As1 C1 V3 (Cmcm) by r²SCAN+SOC => cell volume per atom 12 Å³/atom [measured: volume 12.21 Å³/atom (diffraction)]
Mg2SnSiN4 (I-42m), +1% uniaxial strain along [001] by LAK => cell volume per atom 12 Å³/atom
Kr (P6_3/mmc) by r²SCAN+D3(BJ) (remark: doubtful: two programs disagree under rev-vdW-DF2) => cell volume per atom 45 Å³/atom
Cr7 Ge1 (Pm-3) by HSE06 => cell volume per atom 11 Å³/atom